Computed values

| Crystal | Space group | System | Theory | Remark | Highest zone-center phonon frequency [cm⁻¹] | observed |
|---|---|---|---|---|---|---|
| PdTe₂ | - | two-dimensional crystal | MACE-MPA-0 (machine-learned potential) | without LO-TO splitting | 210 | - |
| ordered Cd₀.₅Hg₀.₅S | P3m1 | +0.8% biaxial strain in the (10-10) plane | PET-MAD-S 1.6 (machine-learned potential) | without LO-TO splitting | 287 | - |
| GaAs | - | on the lattice of GaP | SevenNet-0 (machine-learned potential) | without LO-TO splitting | 256 | unstrained GaAs (F-43m): highest zone-centre phonon = 268.2 cm⁻¹ (far-infrared ellipsometry) |
| tetragonal PtS | - | - | GFN1-xTB (tight binding) | doubtful: it relaxed to a cell whose proportions differ from the given one's by over 8%; without LO-TO splitting | 368 | - |
| AlAs | - | - | GFN1-xTB (tight binding) | without LO-TO splitting | 338 | highest zone-centre phonon = 363 cm⁻¹ (zinc blende, Raman) |
| 1T-PtSe₂ | - | -4.5% biaxial strain in the (0001) plane, other dimensions held | rev-vdW-DF2 | without LO-TO splitting | 231 | - |
| ordered AlAs₀.₇₅Sb₀.₂₅ | Cm | - | MACE-MPA-0 (machine-learned potential) | without LO-TO splitting | 328 | - |
| Zr₃PtS₈ | R3̄m | - | PBE | without LO-TO splitting | 321 | - |
| trigonal Te | - | at 1.5 GPa | PBE+D3 | without LO-TO splitting | 130 | Te (P3221) at ambient pressure: highest zone-centre phonon = 142 cm⁻¹ (Raman) |
| CeAg₂Ga₂ | I4/mmm | - | PET-OMat-S (machine-learned potential) | without LO-TO splitting | 219 | - |
| PbZrO₂Se | P4/mmm | - | LDA | without LO-TO splitting | 439 | - |
| Cd2SeTe | R3m | +2.4% biaxial strain in the (0001) plane, other dimensions held | PET-OMat-S+D3(BJ) (machine-learned potential) | without LO-TO splitting | 164 | - |
| Au2Cu2InAg | I4mm | - | MACE-MPA-0 (machine-learned potential) | without LO-TO splitting | 172 | - |
| ordered In₀.₅Ga₀.₅P₀.₅As₀.₅ | P3m1 | -2% uniaxial strain along [0001] | PBE | without LO-TO splitting | 334 | - |
| InGa3N4 | P-4m2 | -1.2% biaxial strain in the (001) plane | PBEsol | without LO-TO splitting | 679 | - |
| Sc₂InN₃ | P3̄m1 | +3% biaxial strain in the (0001) plane, other dimensions held | LDA | without LO-TO splitting | 584 | - |
| TiGe | Fm-3m | - | LDA | without LO-TO splitting | 310 | - |
| OsCoNiSi6 | Imm2 | - | MACE-MPA-0 (machine-learned potential) | without LO-TO splitting | 378 | - |
| Na2BiNbO6 | R3 | - | SevenNet-l3i5+D3(BJ) (machine-learned potential) | without LO-TO splitting | 777 | - |
| Zn₃SSe₂ | I4̄m2 | -3% uniaxial strain along [001] | PBE | without LO-TO splitting | 290 | - |
| ordered Ge₀.₂₅Si₀.₇₅ | P3m1 | - | rSCAN | without LO-TO splitting | 496 | Ge0.25Si0.75 (diamond-type random alloy, Fd-3m): highest zone-centre phonon = 502 cm⁻¹ (film, 300 K, Raman scattering) |
| CoNiAl2 | Pm | - | PET-OMat-S (machine-learned potential) | without LO-TO splitting | 482 | - |
| GaBAsSb | P3m1 | - | PBE | without LO-TO splitting | 688 | - |
| HfGe | F4̄3m | - | PET-OMAD-S (machine-learned potential) | without LO-TO splitting | 210 | - |